Calculated properties

L12 Ni3Fe (space group Pm-3m) | DFT (PBE) | density of states within about 0.2 eV of the Fermi energy: 0.766 states/eV per atom | spin polarization near the Fermi level: -60.84 % | maximum site-projected spin moment: 2.899 μ_B [experimental value: ordered moment 2.97 μB (for Fe, neutron diffraction)]
VWS₄ (space group C2/m), nanosheet, 4 ML | PBE+D3(BJ) | density of states within about 0.2 eV of the Fermi energy: 0.490 states/eV per atom
NiFe₂NO (space group I4mm), (110) surface plane, film 4.0 angstroms in thickness | DFT (PBE) (remark: doubtful) | density of states within about 0.2 eV of the Fermi energy: 0.843 states/eV per atom
VNb (space group Cmmm) | DFT (PBE) | density of states within about 0.2 eV of the Fermi energy: 1.650 states/eV per atom | average Fermi velocity: 3.893 10⁵ m/s
TaHfSe₄ (space group C2/m), nanosheet, 4 ML | optB88-vdW | density of states within about 0.2 eV of the Fermi energy: 0.384 states/eV per atom
Mg, (101̄1) surface slab, thickness ≈ 11 Å, Zn substituted for the outermost Mg | PBE+D3(BJ) | density of states within about 0.2 eV of the Fermi energy: 0.484 states/eV per atom
RuTiO₄ (space group P4̄2₁m), (100) surface plane, film 4.7 angstroms in thickness | r²SCAN+SOC | density of states within about 0.2 eV of the Fermi energy: 0.919 states/eV per atom
PbCdPt (space group F4̄3m) | DFT (PBEsol) | density of states within about 0.2 eV of the Fermi energy: 0.380 states/eV per atom | average Fermi velocity: 9.517 10⁵ m/s | G_VRH: 21.81 GPa | Hill-averaged Young's modulus: 60.41 GPa | C11: 118.0 GPa | C12: 72.31 GPa